{"compound": "VSeO4", "space_group": "P21/c", "system": "FM ordering", "method": "PBE0", "calculated band gap E_g [eV]": 4.05}
{"compound": "beta-Mg2P2O7", "space_group": "C2/m", "method": "PBE+D3(BJ)", "calculated band gap E_g [eV]": 5.24}
{"compound": "WGeSi", "space_group": "Cmcm", "system": "(010)-plane biaxial strain: +2%, cell clamped out of plane", "method": "RPBE", "calculated band gap E_g [eV]": 0.00}
{"compound": "hexagonal InGaO3", "space_group": "P63/mmc", "method": "PBE+D3(BJ)", "calculated band gap E_g [eV]": 1.57, "experiment": "InGaO3 (β-Ga2O3 type, C2/m): band gap = 3.3 eV (approximate)"}
{"compound": "In3GaTeSe3", "space_group": "P3m1", "method": "HSE06@PBE", "calculated band gap E_g [eV]": 0.59}
{"compound": "2H delafossite copper(I) aluminate", "method": "LDA", "calculated band gap E_g [eV]": 2.00}
{"compound": "Sc2GeSiO7", "space_group": "Cm", "method": "HSE", "calculated band gap E_g [eV]": 6.47}
{"compound": "Al2SeS", "space_group": "P-3m1", "method": "PBE+D3(BJ)", "calculated band gap E_g [eV]": 1.22}
{"compound": "ScIn2AlO6", "space_group": "P-6m2", "system": "fixed ScGa2AlO6 cell", "method": "HSE", "calculated band gap E_g [eV]": 4.81}
{"compound": "tetragonal hafnium dioxide", "system": "+2% biaxial strain parallel to (001)", "method": "GW (G0W0@PBE)", "calculated band gap E_g [eV]": 5.72, "experiment": "HfO2 (phase not stated): band gap = 6.0 eV (gate oxide)"}
{"compound": "Al2B2N3P", "space_group": "Pmm2", "system": "1 GPa", "method": "HSE06@PBE", "calculated band gap E_g [eV]": 2.21}
{"compound": "Sc2GaAlO6", "space_group": "P-6m2", "method": "HSE", "calculated band gap E_g [eV]": 5.01}
{"compound": "WVS2Te2", "space_group": "P3m1", "system": "fixed WMoS2Te2 cell", "method": "HSE", "calculated band gap E_g [eV]": 0.00}
{"compound": "ZrSiC2", "space_group": "P63mc", "system": "-1.2% biaxial strain parallel to (0001)", "method": "HSEsol", "calculated band gap E_g [eV]": 1.42}
{"compound": "Al4Sb3Bi", "space_group": "P-4m2", "system": "on the lattice of Ga4Sb3Bi", "method": "GGA-PBE", "calculated band gap E_g [eV]": 0.75}
{"compound": "BAlNSb", "space_group": "Pmc21", "method": "GGA-PBE", "calculated band gap E_g [eV]": 0.00}
{"compound": "wurtzite aluminium nitride", "space_group": "P63mc", "system": "-2.4% biaxial strain parallel to (10-10)", "method": "GGA-PBE", "calculated band gap E_g [eV]": 4.17, "experiment": "unstrained AlN (2H, P63mc): band gap = 6.2 eV (direct)"}
{"compound": "L10 MnPd", "space_group": "P4/mmm", "system": "+5.4% shear strain between [100] and [001]", "method": "GGA-PBE", "calculated band gap E_g [eV]": 0.00}
{"compound": "SrLa2SnO6", "space_group": "P21/c", "method": "HSE06@PBE", "calculated band gap E_g [eV]": 3.44}
{"compound": "delta-TiCu", "system": "+2.4% uniaxial deformation along [100]", "method": "GGA-PBEsol", "calculated band gap E_g [eV]": 0.00}
{"compound": "NbMo3Se8", "space_group": "Pmm2", "system": "-0.75% biaxial strain parallel to (001)", "method": "PBE+D3(BJ)", "calculated band gap E_g [eV]": 0.00}
{"compound": "thortveitite-type In2Ge2O7", "space_group": "C2/m", "system": "+3% biaxial strain in the (001) plane", "method": "GGA-PBEsol", "calculated band gap E_g [eV]": 1.70, "experiment": "unstrained In2Ge2O7 (C2/m): band gap = 4.43 eV"}
{"compound": "Cu4ICl3", "space_group": "P-43m", "system": "-2% biaxial strain in the (111) plane", "method": "PBE0", "remark": "doubtful: the pseudopotential, basis or grid may have caused an error", "calculated band gap E_g [eV]": 2.29}
{"compound": "WMoSSe3", "space_group": "Cm", "method": "PBE+D3(BJ)", "calculated band gap E_g [eV]": 0.81}
{"compound": "YSc4N5", "space_group": "Immm", "system": "+4.5% shear strain between [100] and [010]", "method": "GGA-PBEsol", "calculated band gap E_g [eV]": 0.00}
{"compound": "ordered W0.5Mo0.5", "space_group": "Cmmm", "system": "+2% biaxial strain parallel to (001)", "method": "GGA-PBEsol", "calculated band gap E_g [eV]": 0.00}
{"compound": "high-temperature clinoenstatite (magnesium metasilicate)", "space_group": "C2/c", "system": "-0.5% biaxial strain parallel to (010)", "method": "vdW-DF-cx", "calculated band gap E_g [eV]": 4.57, "experiment": "unstrained MgSiO3 (enstatite, Pbca): band gap = 8.8 eV (300 K, normal-incidence specular reflectance)"}
{"compound": "MoSSe", "space_group": "P3m1", "method": "HSE03", "calculated band gap E_g [eV]": 0.45, "experiment": "MoSSe (P3m1): optical gap = 1.68 eV (film, 1 layer, photoluminescence)"}
{"compound": "V3B4", "space_group": "Immm", "system": "+1.6% biaxial strain in the (001) plane, other dimensions held", "method": "optB88-vdW", "calculated band gap E_g [eV]": 0.00}
{"compound": "Li2PbSi", "space_group": "P63/mmc", "system": "fixed Mg2PbSi cell", "method": "revPBE", "calculated band gap E_g [eV]": 0.00}
{"compound": "Si4GeC3", "space_group": "Cm", "system": "-1.5% uniaxial deformation along [010]", "method": "revPBE", "calculated band gap E_g [eV]": 0.00}
{"compound": "Ba2SrTi3O9", "space_group": "Pm", "system": "+2.4% biaxial strain parallel to (001)", "method": "B3LYP", "calculated band gap E_g [eV]": 3.65}